Simulation summary

In$_{7}$P$_{2}$As$_{3}$Sb$_{2}$ in Cm, monoclinic was studied in GFN1-xTB (tight binding), where its atomic volume equals 29.0 Å^3/atom. C10H18Br2N4S2Sn in P-1 was studied in r2SCAN+rVV10 (remark: doubtful: the cell's symmetry or starting geometry may have kept it from a lower structure), where its direction-averaged hole mass m$_{h}$ (harmonic mean) equals 3.442 m₀. IrCoPbO$_{6}$ in P312, trigonal was studied in r²SCAN, where its a-axis lattice constant equals 5.081 Å, its c lattice constant equals 4.842 Å, its mass density equals 8.501 g/cc and its average distance from each atom to its closest neighbor equals 1.932 Å. IrCoAl$_{2}$ in P4/mmm, tetragonal (+3% (001) biaxial strain) was studied in r²SCAN (remark: doubtful), where its E$_{strain}$ equals 27.16 meV/atom. NbGeC$_{2}$ in P3m1, trigonal was studied in GGA-PBEsol, where its formation energy equals 0.31 eV per atom. Within PET-MAD-S 1.6 (machine-learned potential), Bi$_{3}$SbS$_{3}$ in P2$_{1}$/m, monoclinic (-2% (100) biaxial strain) is found to have an E$_{strain}$ of 5.578 meV/atom and a mean in-plane normal stress in the tension-positive convention of -1.471 GPa. Within r²SCAN, Ba$_{2}$MnP$_{2}$O$_{8}$ in C2/m, monoclinic (-0.8% (001) biaxial strain) is found to have a magnetic moment per atom of 0.38 μB per atom. Within B1WC, Cu2ZnSiS3Te in Cc (remark: doubtful: it includes the strain energy of another functional's geometry) is found to have a total energy minus that of the Cm configuration in which 50% of pairs are unlike of 23.47 meV/atom. Zr2RuGe2 in P4/mbm was studied in GGA-PBEsol, where its atomic volume equals 17.1 Å^3/atom. GdSn$_{3}$ in Pm$\bar{3}$m, cubic was studied in GGA-PBEsol (remark: not the ground state), where its mass density equals 8.502 g/cc, its average distance from each atom to its closest neighbor equals 3.285 Å, its a-axis lattice constant equals 4.646 Å and its mean bond length between the Gd site and its 12 nearest neighbours equals 3.285 Å. When GdSn3 (Pm-3m) is measured, a = 4.678 Å (experimental value quoted from Iandelli and Palenzona). Within PET-OMat-S (machine-learned potential), Pt$_{3}$CoGe$_{4}$ in Pm, monoclinic is found to have a minimum optical phonon frequency ω$_{min}$ at the Γ point (imaginary modes negative) of 59.36 cm-1. In4P2BiSb in Pmm2 (-1.5% uniaxial strain along [100]) was studied in SCAN, where its E$_{strain}$ equals 1.917 meV/atom and its uniaxial stress (tension positive) equals -1.131 GPa.